First-principles data

Q: What does DFT-PBE give for InGaNSb (space group Cm)?
A: The volume is 20.8 Å³ per atom.

Task: estimate the SevenNet-0 (machine-learned potential) result for MnTe (space group P63/mmc).
Answer: volume 23.7 Å³ per atom
In the lab, MnTe (Fm-3m) shows a volume of 26.73 Å³/atom (diffraction).

Task: estimate the SCAN result for the magnesium zinc oxide MgZn₃O₄ (space group No. 25).
Answer: volume 11.8 Å³ per atom

Task: estimate the vdW-DF result for Ge₂Bi₂Te₅ (space group No. 8).
Answer: volume 36.7 Å³ per atom

Q: What does DFT (LDA) give for the tungsten molybdenum telluride WMoTe₄ (space group No. 187) ((0001) plane strained biaxially by -0.8%)?
A: The volume is 23.5 Å³ per atom.

Task: estimate the PBE+D3(BJ) result for ZnPbSeTe (space group No. 160).
Answer: volume 31.4 Å³ per atom

Task: estimate the PET-OMAD-S (machine-learned potential) result for Na₃AsSe₄ (space group No. 114) (at a pressure of 3 GPa).
Answer: volume 21.8 Å³ per atom

Task: estimate the MACE-MPA-0+D3(BJ) (machine-learned potential) result for Yb2SO (space group P4/mmm) (+1% biaxial strain in the (001) plane).
Answer: volume 17.7 Å³ per atom

Q: What does DFT-PBEsol give for arsenious oxide (As₂O₃) (space group No. 164)?
A: The volume is 11.4 Å³ per atom.
Experiment gives As2O3 (P21/c) a volume of 15.74 Å³/atom (diffraction).

Q: What does EAM (force field) give for intermetallic Co₅Pd (space group No. 164) (under uniaxial strain of -1.6% in the [1-100] direction)?
A: The volume is 11.8 Å³ per atom.

Task: estimate the PET-MAD-S 1.6 (machine-learned potential) result for beta-Li3PO4 (space group Pmn21) (-1.5% biaxial strain in the (100) plane).
Answer: volume 9.4 Å³ per atom
When unstrained Li3PO4 (Pmn21) is measured, the volume is 9.72 Å³/atom (diffraction).

Q: What does PET-OMat-S (machine-learned potential) give for PtPdSnSi (space group Pmc21) (-0.5% biaxial strain in the (010) plane)?
A: The volume is 17.9 Å³ per atom.

Task: estimate the DFT-PBE result for purple plague (AuAl2) (space group Fm-3m) (at 20 GPa).
Answer: volume 16.1 Å³ per atom
Measurements on AuAl2 (Fm-3m) at ambient pressure find a volume of 18.00 Å³/atom (diffraction).

Task: estimate the DFT-PBEsol result for C (space group Ia-3) (-1.2% biaxial strain in the (110) plane).
Answer: volume 5.4 Å³ per atom
In the lab, unstrained C (Fd-3m) shows a volume of 5.67 Å³/atom (323 K, diffraction).

Task: estimate the PET-MAD-S 1.6 (machine-learned potential) result for PbSiBi₂ (space group No. 156).
Answer: volume 38.2 Å³ per atom

Q: What does DFT (r2SCAN) give for fluorite-type nickel disilicide?
A: The volume is 13.0 Å³ per atom.
In experiments on NiSi2 (Fm-3m), the volume is 13.17 Å³/atom (diffraction).

Q: What does SevenNet-0 (machine-learned potential) give for intermetallic PtNiAgCu₅ (space group No. 25) (under uniaxial strain of +0.75% in the [001] direction)?
A: The volume is 12.9 Å³ per atom.

Q: What does PET-OMat-S (machine-learned potential) give for silver monochloride (AgCl) (space group No. 186)?
A: The volume is 27.6 Å³ per atom.
As measured, AgCl (Fm-3m) has a volume of 21.33 Å³/atom (diffraction).

Task: estimate the DFT (r2SCAN) result for strontium sulphite (SrSO₃) (space group No. 11).
Answer: volume 14.1 Å³ per atom

Task: estimate the DFT (LDA) result for Zr₃GeO₈ (space group No. 38).
Answer: volume 10.7 Å³ per atom
As measured, Zr3GeO8 (I-42m) has a volume of 10.91 Å³/atom (diffraction).

Task: estimate the DFT-PBE result for the barium strontium titanium selenide BaSrTi₂Se₆ (space group No. 123).
Answer: volume 25.8 Å³ per atom

Task: estimate the CHGNet 0.3.0 (machine-learned potential) result for the bismuth ruthenium oxide BiRuO₃ (space group No. 161) (at a pressure of 5 GPa).
Answer: volume 12.3 Å³ per atom

Q: What does optB88-vdW give for CuAu-I ordered GaInAs₂?
A: The volume is 26.9 Å³ per atom.

Task: estimate the DFT (LDA) result for YMg₂CSb (space group No. 123).
Answer: volume 18.6 Å³ per atom

Task: estimate the PET-OMat-S (machine-learned potential) result for β-iron tetraphosphide ((001) plane strained biaxially by -1.5%).
Answer: volume 14.2 Å³ per atom
In the lab, unstrained FeP4 (C2/c) shows a volume of 14.55 Å³/atom (diffraction).

Task: estimate the MACE-MPA-0 (machine-learned potential) result for TiW3Al2C2 (space group P-3m1) (P-3m1 order with 17% unlike pairs).
Answer: volume 13.3 Å³ per atom

Task: estimate the vdW-DF-cx result for germanium disulphide (GeS₂) (space group No. 137).
Answer: volume 21.8 Å³ per atom
In experiments on GeS2 (I-42d), the volume is 22.88 Å³/atom (diffraction).

Task: estimate the DFT-PBEsol result for the cobalt nickel silicide CoNiSi₄ (space group No. 12) ((001) plane strained biaxially by -2.4%).
Answer: volume 12.3 Å³ per atom

Task: estimate the MACE-MPA-0 (machine-learned potential) result for Tl4HfSnF12 (space group P-3m1).
Answer: volume 18.5 Å³ per atom

Q: What does DFT-PBE give for LiBiHf2O6 (space group C2/m) (+1.6% biaxial strain in the (001) plane)?
A: The volume is 15.7 Å³ per atom.

Task: estimate the DFT (r2SCAN) result for the potassium sodium chromium chloride K₃NaCrCl₆ (space group No. 166) (at a pressure of 2 GPa).
Answer: volume 26.1 Å³ per atom

Task: estimate the MACE-MPA-0 (machine-learned potential) result for the barium strontium tin oxide BaSr₂Sn₃O₉ (space group No. 123).
Answer: volume 14.1 Å³ per atom